crystal, space group, method, result, lab value
hexagonal K₁₈BiP₅, "P6̄m2, no. 187", r²SCAN+rVV10, cell volume per atom 35.9 Å³/atom, -
LiWSbO6, Pbcn, DFT-HSE06, cell volume per atom 11.4 Å³/atom, -
monoclinic Mn(O₂)(OH)₂·2H₂O, "P2₁/c, no. 14", r²SCAN+U+rVV10, density ρ 2.59 g/cc, -
TeO3, R-3c, DFT-r2SCAN, total magnetic moment per atom 0.00 μB per atom, -
orthorhombic SnGeS₃, "Pnma, no. 62", rev-vdW-DF2, density ρ 4.18 g/cc; E_compound − E_competing phases 47 meV/atom, "SnGeS3 (monoclinic, P21/c): density = 3.879 g/cm³ (calculated from X-ray cell)"
hexagonal YRhSb, "P6₃mc, no. 186", DFT-r2SCAN, incompressibility 109 GPa, -
trigonal Ti₄V₇Al, "P3̄m1, no. 164", DFT-r2SCAN, shear modulus μ 63 GPa; modulus of elasticity 161 GPa, -
rutile-type ZrO₂, -, r²SCAN+U, cell volume per atom 12.9 Å³/atom, ZrO2 (P21/c): volume = 11.88 Å³/atom (diffraction)